First-principles data

According to HSE06@PBE, a sheet of 2H β-GaSe (3L) has a calculated smallest direct gap of 2.017 eV. When bulk GaSe (P63/mmc) is measured, the smallest direct gap is 1.97 eV (powder, diffuse reflectance). According to HSE06, the (010) monoclinic NbVO<sub>5</sub> surface (Cm) (slab thickness = 9.3 Å) has a calculated smallest direct gap of 3.285 eV. At the PBEsol level, the (11-20) rhombohedral VGe<sub>2</sub>Sb surface (R3m) (slab thickness = 3.6 Å) shows a calculated smallest direct gap of 0.392 eV. At the revPBE+D3(BJ) level, the (100) tetragonal Hg<sub>2</sub>MgS<sub>2</sub>Se surface (I-4m2) (slab thickness = 8.4 Å) shows a calculated smallest direct gap of 1.153 eV. According to LDA, ilmenite-type LiNbO<sub>3</sub> (R-3) has a calculated smallest direct gap of 3.921 eV. Experiment gives LiNbO3 (R3c) a smallest direct gap of 3.8 eV (single crystal, optical absorption). According to LDA, the (11-20) wurtzite ZnS surface (slab thickness = 7.7 Å) has a calculated smallest direct gap of 2.455 eV. In experiments on bulk ZnS (2H, P63mc), the band gap is 3.91 eV (2 K, gap at Gamma). According to rev-vdW-DF2, the (010) monoclinic ordered Sn<sub>0.5</sub>Ge<sub>0.5</sub>Te surface (Cm) (slab thickness = 8.6 Å) has a calculated smallest direct gap of 0.634 eV. At the HSE06@PBE level, the (100) surface of tetragonal LaOCl (P4/nmm) (6.2 Å film) shows a calculated smallest direct gap of 5.809 eV.